Rb3KW2S8 in P-3m1 / hybrid DFT (HSE06) / calculated least direct gap: 3.01 eV / calculated band gap with spin-orbit coupling: 2.93 eV / calculated least direct gap with spin-orbit coupling: 3.00 eV
CuSe3SrTm in Cmcm, orthorhombic / hybrid DFT (HSE06) (remark: 4f levels left out) / calculated least direct gap: 2.16 eV; vs experiment: smallest direct gap = 2.33 eV (powder, optical absorption)
sodium silver platinum fluoride (NaAgPtF$_{6}$) in P$\bar{3}$1c / DFT (r2SCAN) / calculated least direct gap: 2.18 eV / calculated band gap with spin-orbit coupling: 2.08 eV
cobalt technetium oxide (CoTc$_{2}$O$_{8}$) in P$\bar{3}$m1 / hybrid DFT (HSE06) / calculated least direct gap: 3.25 eV
Sr$_{2}$GeTe$_{4}$ in Ama2 / r²SCAN+rVV10 / calculated least direct gap: 0.78 eV / calculated band gap with spin-orbit coupling: 0.64 eV
MoOCl$_{3}$ in P2$_{1}$/c / hybrid DFT (HSE06) / calculated least direct gap: 2.71 eV
vanadium oxide (V$_{2}$O$_{5}$) in Pbam / hybrid DFT (HSE06) / calculated least direct gap: 2.71 eV / calculated band gap with spin-orbit coupling: 2.64 eV; vs experiment: V2O5 (Pmmn): smallest direct gap = 2.3 eV (powder, diffuse reflectance); V2O5 (orthorhombic, Pmmn): optical gap = 2.2 eV (single crystal, optical absorption edge)
Rb6MgS4 in P63mc / hybrid DFT (HSE06) / calculated least direct gap: 2.94 eV / calculated band gap with spin-orbit coupling: 2.94 eV
Mn$_{3}$FeCr$_{2}$P$_{6}$O$_{24}$ in P1 / r²SCAN+U / calculated least direct gap: 1.19 eV
barium calcium ruthenium oxide (BaCaRu$_{2}$O$_{8}$) in R$\bar{3}$ / hybrid DFT (HSE06) / calculated least direct gap: 2.56 eV
Hg3CdSe4 in I-42m / hybrid DFT (HSE06) / calculated least direct gap: 0.23 eV / calculated band gap with spin-orbit coupling: 0.11 eV / calculated least direct gap with spin-orbit coupling: 0.11 eV
C$_{10}$H$_{10}$CuN$_{2}$O$_{6}$P$_{2}$ in P$\bar{1}$ / hybrid DFT (HSE06) / calculated least direct gap: 4.60 eV
thallium magnesium chloride (Tl$_{3}$Mg$_{2}$Cl$_{7}$) in Cmmm / hybrid DFT (HSE06) / calculated least direct gap: 4.71 eV / calculated band gap with spin-orbit coupling: 4.24 eV / calculated least direct gap with spin-orbit coupling: 4.47 eV
copper zinc rhodium fluoride (CuZnRhF$_{6}$) in P4$_{2}$nm / hybrid DFT (HSE06) / calculated least direct gap: 1.36 eV / calculated band gap with spin-orbit coupling: 1.27 eV
CsBBr$_{3}$ in Pnnm / r²SCAN+rVV10 / calculated least direct gap: 4.61 eV
C$_{4}$H$_{6}$ClLiO$_{6}$ in P$\bar{1}$ / hybrid DFT (HSE06) / calculated least direct gap: 7.10 eV / calculated band gap with spin-orbit coupling: 7.08 eV